Computed values

Formula, Space group, Case, lab value, Method, Remark, Result
AgCa3In2, #123, -, -, PBEsol, -, DOS near EF (about ±0.4 eV) 0.531 states/eV per atom
Sc3SeTe2, #164, -, -, PBEsol, -, wavenumber of the lowest-lying optical phonon at the Brillouin zone centre (negative if imaginary) 98.14 cm-1
Al2MgSe4, #121, -, -, rev-vdW-DF2, without LO-TO splitting, highest Γ-point phonon frequency 406 cm-1
BaAs2N, C2/m, -, -, PBEsol, -, incompressibility 48 GPa
BeCd4Se5, #160, -, -, r2SCAN+D4, -, enthalpy of formation -0.71 eV per atom
BiCePd, #194, -, -, r2SCAN, -, DOS near EF (about ±0.2 eV) 0.302 states/eV per atom; spin polarisation in the vicinity of the Fermi level 83.45 %; largest single-site spin moment (m_max) 1.009 μB
InSSc2, #160, -, -, r2SCAN, -, ρ0λ along c 35.61 10⁻¹⁶ Ω m²
Br3OW, #12, -, -, r2SCAN+rVV10, -, DOS near EF (about ±0.2 eV) 0.881 states/eV per atom
F6ZnZr, #148, "uniaxial strain ∥ [0001]: +1.6%, transverse dimensions constant", -, r2SCAN, without LO-TO splitting, highest Γ-point phonon frequency 639 cm-1
Ga3Ge2ZnZr3, #189, -, -, HSE12, -, DOS near EF (about ±0.2 eV) 0.360 states/eV per atom
SnS, P3m1, +0.75% biaxial strain in the (0001) plane, "unstrained SnS (orthorhombic (GeS-type, Pnma)): band gap 1.16 eV (single crystal, 20 K, x-polarised optical absorption)", B3LYP, -, calculated energy gap 1.22 eV
AlMg2O8Sc3, #166, -, -, r2SCAN+D3(BJ), doubtful, hole effective mass (harmonic mean over directions) 1.204 m0
TaV4CN4, P3m1, -, -, PBEsol, without LO-TO splitting, highest Γ-point phonon frequency 714 cm-1
Cu3SSeTl, #12, -, -, PBEsol, -, enthalpy of formation -0.20 eV per atom
TaWMoP3, R3, -, -, PET-OMat-S (machine-learned potential), -, volume per atom 15.0 Å^3/atom
CaMo2O8Pb, #82, -, -, r2SCAN+rVV10, -, volume per atom 13.7 Å^3/atom
ordered Ga0.5Al0.5As0.5Sb0.5, #156, "(0001) biaxial strain, ε = -2.4%", -, mBEEF, -, E_strained − E_unstrained 16.81 meV/atom; average in-plane stress (tensile positive) -4.446 GPa
TaIr7, Fm-3m, -, -, SevenNet-0 (machine-learned potential), -, wavenumber of the lowest-lying optical phonon at the Brillouin zone centre (negative if imaginary) 55.61 cm-1
Al3RhRu2, #123, -, -, AM05, -, DOS near EF (about ±0.2 eV) 0.620 states/eV per atom
GaO, #71, P = 8 GPa, -, PBEsol, -, "wavenumber of the lowest-lying optical phonon at the Brillouin zone centre (negative if imaginary) 166.4 cm-1; direction-averaged lattice contribution to the thermal conductivity at room temperature 21.58 W/m·K; mean phonon thermal conductivity κph at room temperature, excluding phonon-isotope scattering 21.79 W/m·K"
Sr3Ga3Ge2SbO14, P321, -, -, r2SCAN+D3(BJ), -, enthalpy of formation -2.42 eV per atom
Br3Ca, #2, -, -, evGW0@PBEsol, -, calculated direct band gap 4.409 eV
PbSn3Se4, Cmmm, -, -, WC, -, volume per atom 27.4 Å^3/atom
Mg3Zn2Se5, R-3m, -, -, MACE-MPA-0 (machine-learned potential), without LO-TO splitting, highest Γ-point phonon frequency 314 cm-1
GeO6Se2, #14, "(100) biaxial strain, ε = -1%", -, r2SCAN, -, wavenumber of the lowest-lying optical phonon at the Brillouin zone centre (negative if imaginary) 80.84 cm-1; average high-frequency dielectric constant 3.370; static refractive index n(0) averaged over directions 1.836
GeMnN2, #194, -, -, r2SCAN, without LO-TO splitting, highest Γ-point phonon frequency 748 cm-1
ordered Sc0.5Al0.25Ga0.25N, #12, "(001) biaxial strain, ε = +1.2%", -, DD-r2SCANH, -, calculated energy gap 2.49 eV
ordered AlP0.25As0.75, #160, "(0001) biaxial strain, ε = +2%", -, GFN1-xTB (tight binding), -, E_strained − E_unstrained 6.997 meV/atom; average in-plane stress (tensile positive) 2.518 GPa
Cd2I6Mn, #162, -, -, rVV10, -, net spin moment 0.56 μB/atom
PtS4Se2Ti2, #12, -, -, rVV10, -, wavenumber of the lowest-lying optical phonon at the Brillouin zone centre (negative if imaginary) -70.41 cm-1
AlBP2, #156, uniaxial strain ε = +0.5% along [1-100], -, PBEsol, -, volume per atom 15.8 Å^3/atom
RbMgH2F, P4/mmm, +2.25% uniaxial strain along [110], -, PET-OMAD-S (machine-learned potential), -, E_strained − E_unstrained 1.650 meV/atom; longitudinal stress in uniaxial tension (+) or compression (−) 1.690 GPa